First-principles data

## MgZnGa4O8 (space group F-43m)
HSE06@PBE results
theoretical VBM–CBM gap: 4.64 eV
measured: Zn0.5Mg0.5Ga2O4 (alloy, spinel, Fd-3m): band gap = 4.75 eV (single crystal)

## TiMo2ReS8 (space group Imm2), +1% uniaxial strain along [100]
PBE+D3(BJ) results
theoretical VBM–CBM gap: 0.00 eV

## NiZnInP (space group P3m1)
LDA results
theoretical VBM–CBM gap: 0.00 eV

## sodium tetrathiostannate (space group P-421c), +2% uniaxial strain along [110]
GGA-PBE results
theoretical VBM–CBM gap: 2.08 eV
measured: unstrained Na4SnS4 (tetragonal, second modification): band gap = 3.25 eV

## K4Cl3Br (space group Pmmm)
HSE06@PBE results
theoretical VBM–CBM gap: 6.02 eV

## LaScAl2O6 (space group R32)
PW91 results
theoretical VBM–CBM gap: 3.77 eV

## Ti3Si3N8 (space group P-6)
vdW-DF-cx results
theoretical VBM–CBM gap: 1.87 eV

## LiBiHfTiO6 (space group F-43m), at 12 GPa
HSEsol results
theoretical VBM–CBM gap: 2.59 eV

## Sn2BiTaO6 (space group I4/m)
HSE06@PBE results
theoretical VBM–CBM gap: 2.02 eV

## PtIrSi (space group Pm)
RPBE results
theoretical VBM–CBM gap: 0.00 eV

## Al2PAs (space group R3m), +2.4% biaxial strain in the (0001) plane
AM05 results
theoretical VBM–CBM gap: 1.39 eV

## 1T-titanium diselenide, at 6 GPa
LDA results
theoretical VBM–CBM gap: 0.00 eV
measured: TiSe2 (1T, normal state (1x1x1), P-3m1) at ambient pressure: band gap = 0.08 eV (300 K, ARPES)

## BaMn4O8 (space group R-3m)
MS2 results
theoretical VBM–CBM gap: 0.00 eV

## ZnCdGa4O8 (space group F-43m), at 7.5 GPa
HSE06@PBE results
theoretical VBM–CBM gap: 3.87 eV

## KAg2AsO4 (space group I-42m)
r²SCAN results
theoretical VBM–CBM gap: 0.57 eV

## GaAlSb2 (space group Cm), +0.8% biaxial strain in the (001) plane
r²SCAN results
theoretical VBM–CBM gap: 0.61 eV

## Li2ZrWO6 (space group R3), -1.5% biaxial strain in the (0001) plane
HSE06@PBE results
theoretical VBM–CBM gap: 5.06 eV

## CsPbBr3 (space group Amm2), +1.2% uniaxial strain along [010]
LDA results
theoretical VBM–CBM gap: 1.56 eV

## arsenic dioxide (space group P42/mnm)
TPSS results
theoretical VBM–CBM gap: 0.00 eV

## 1T-hafnium diselenide, at 1 GPa
LDA results
theoretical VBM–CBM gap: 0.22 eV
measured: HfSe2 (P-3m1) at ambient pressure: band gap = 1.13 eV

## WSSe (space group P3m1), -0.75% uniaxial strain along [11-20]
GFN1-xTB (tight binding) results
theoretical VBM–CBM gap: 1.35 eV
measured: WSSe (P3m1): optical gap = 1.9 eV (film, 1 layer, 0 K, photoluminescence)

## wurtzite-derived zinc silicon nitride
PBE0@PBE results
theoretical VBM–CBM gap: 5.67 eV

## In8SeSTe6 (space group Cmm2), at 4.5 GPa
PBEsol0 results
theoretical VBM–CBM gap: 0.00 eV

## AIS (space group I-42d), on the lattice of AgInSe2
HSE06 results
theoretical VBM–CBM gap: 0.86 eV
measured: unstrained AgInS2 (chalcopyrite, I-42d): band gap = 1.87 eV (300 K)